- NaTl2NbO4 (Pmn21), N on O's site: the study of a defect (r²SCAN+rVV10, against HSE06's band edges, with one trapped carrier's self-interaction removed) mid-gap defect formation energy in the most favourable chemical-potential limit 3.38 eV
- cubic O1 Os2 Ti4 (Fd-3m): DFT-r2SCAN magnetic moment 0.00 μB per atom
- rhombohedral I1 Pb1 Sb1 Se1 Te1 (R-3m): r²SCAN+rVV10 magnetic moment 0.00 μB per atom
- trigonal C1 Hf5 O8 (P-3m1), hydrogen interstitial defect: the study of a defect (r²SCAN, against HSE06's band edges) mid-gap defect formation energy in the most favourable chemical-potential limit 0.96 eV
- triclinic Al1 Br6 La1 (P-1): DFT-r2SCAN area fraction of the dominant facet family in the Wulff shape 74 %
- tetragonal GeS2 (I-42d): vdW-DF-cx theoretical density 3.28 g/cm³, decomposition energy ΔE_d (compound minus competing phases) -80 meV atom⁻¹ [experimental value: GeS2 (orthorhombic, Fdd2): density 2.94 g/cm³ (287 K)]
- Na2AcF5 (Cmcm): PBE0 magnetic moment 0.00 μB per atom
- tetragonal Ge1 V1 W4 (I4/mmm): DFT-r2SCAN theoretical density 14.95 g/cm³, cohesive energy per atom 6.79 eV per atom, DOS(E_F) 0.519 per eV per atom
- monoclinic Cu7 K2 O12 Sn2 (C2/m): r²SCAN+U+rVV10 calculated band gap 1.62 eV
- tetragonal As2 Ba4 Se1 (I-42d): DFT-r2SCAN bulk modulus K 32 GPa
- orthorhombic Ge2 Ni3 Sn1 (Immm): DFT-r2SCAN bulk modulus K 145 GPa
- hexagonal Co1 Pt2 Sn3(10-10) surface (P63/mmc): RPBE adsorption energy of intact O2 (RPBE) -0.81 eV
- hexagonal As2 Ca2 In2 Te1 (P63/mmc): r²SCAN+rVV10 bulk modulus K 51 GPa
- rhombohedral Be6 Cu1 S14 Sn1 Zn6 (R3): r²SCANh magnetic moment 0.00 μB per atom
- trigonal C1 Ti3 (P-3m1): DFT-PBEsol volume 13.8 Å³/atom
- Bi4Sc11MoS24 (Pm): DFT-r2SCAN enthalpy of formation -1.61 eV per atom
- triclinic Ag2 Cu1 O4 P1 (P1): DFT-r2SCAN bulk modulus K 79 GPa
- monoclinic Mg3 O6 Sc2 (C2/m): DFT-HSE06 calculated band gap 5.97 eV
- triclinic La1 N3 O7 Sr5 V2 (P-1): DFT-HSE06 calculated smallest direct gap 3.56 eV
- monoclinic Br6 K3 Tb1 (P21/c): r²SCAN+rVV10 theoretical density 3.62 g/cm³, decomposition energy ΔE_d (compound minus competing phases) 19 meV atom⁻¹
- tetragonal terbium pyrogermanate: r²SCAN+rVV10 enthalpy of formation -2.91 eV per atom
- Ag5Bi4S9 (I4/mmm): r²SCAN+rVV10 magnetic moment 0.00 μB per atom
- monoclinic O5 Pd1 Se2 (C2/c): r²SCAN+rVV10 volume 14.3 Å³/atom [experimental value: volume 14.49 Å³/atom (193 K, diffraction)]
- orthorhombic N4 Re2 Zn1 (Pbcm): DFT-r2SCAN decomposition energy ΔE_d (compound minus competing phases) -92 meV atom⁻¹
- trigonal CoTe (cobalt(II) telluride) (P-3m1): DFT-r2SCAN max. atomic moment 2.07 Bohr magnetons, μ_0M 0.07 T, absolute DOS spin polarization at E_F 14 %, energy gain of the FM state over the most stable alternative spin configuration -54 meV per magnetic atom
- V3Ni (Pm-3n), (310) surface: DFT-r2SCAN γ_surf 2.92 J m-2
- orthorhombic Al1 In2 Mg3 P3 S1 Se2 (Pmc21): r²SCAN+rVV10 volume 24.2 Å³/atom
- rhombohedral Ca2 Co3 O8 (R-3m): r²SCAN+U (remark: the magnetic order is undecided) max. atomic moment 0.95 Bohr magnetons, μ_0M 0.24 T, energy gain of the FM state over the most stable alternative spin configuration 0.0 meV per magnetic atom
- BaZr5P6 (P-3m1), (10-12) surface: DFT-r2SCAN γ_surf 1.09 J m-2
- Zr35Po (P-6m2): DFT-r2SCAN enthalpy of formation 0.00 eV per atom
- tetragonal Au3 Ga1 Ni2 Zn2 (P4/mmm): DFT-r2SCAN enthalpy of formation -0.22 eV per atom
- Cs2Cu2TiSnO6 (P21/m), (001) surface: HSE06, as a correction to r²SCAN+rVV10 HSE06 ionisation potential (IP) 3.67 eV, HSE06 electron affinity of the most stable surface 1.14 eV